First-principles data

wurtzite GaN (P63mc) by PBEsol => elastic constant C33 383.1 GPa, elastic constant C44 92.19 GPa, Poisson's ratio (Hill average) 0.259, Vickers hardness (empirical estimate) 16.34 GPa, longitudinal speed of sound in a polycrystal 7.375 km/s, transverse speed of sound in a polycrystal 4.205 km/s; vs experiment: C33 = 398 GPa (single crystal, 300 K), C44 = 105 GPa (298 K), Poisson's ratio = 0.23 (biaxial strain, survey of literature data, x-ray lattice strain), nanoindentation hardness = 15.5 GPa (wurtzite, 300 K), longitudinal speed of sound = 8 km/s (wurtzite), transverse speed of sound = 4.44 km/s (from the single-crystal elastic constants)
Nb₂TaZrN₄ (P6̄m2) by PBEsol => elastic constant C33 649.6 GPa, elastic constant C44 182.8 GPa, Poisson's ratio (Hill average) 0.245, longitudinal speed of sound in a polycrystal 7.708 km/s, transverse speed of sound in a polycrystal 4.482 km/s, elastic Debye temperature 671.3 K
Mn₂B (I4/mcm) by PBEsol => elastic constant C33 541.6 GPa, elastic constant C44 234.7 GPa, Poisson's ratio (Hill average) 0.266, longitudinal speed of sound in a polycrystal 8.752 km/s, transverse speed of sound in a polycrystal 4.938 km/s, elastic Debye temperature 801.3 K; vs experiment: Mn2B (phase not stated): Debye temperature = 320 K (calorimetric, low-temperature specific heat)
2H-SiC (P63mc), at 5 GPa by PBEsol => elastic constant C33 574.5 GPa, elastic constant C44 151.8 GPa, Poisson's ratio (Hill average) 0.192, longitudinal speed of sound in a polycrystal 12.24 km/s, transverse speed of sound in a polycrystal 7.559 km/s, elastic Debye temperature 1148 K; vs experiment: SiC (3C, F-43m) at ambient pressure: Debye temperature = 1200 K (quoted as acoustic-phonon Debye temperature, approximate); SiC (phase not stated) at ambient pressure: Poisson's ratio = 0.19 (298 K), longitudinal speed of sound = 12000 m/s (ceramic, sintered, typical value), transverse speed of sound = 7.57 km/s (typical polycrystalline ceramic, density 3.16 g/cm3)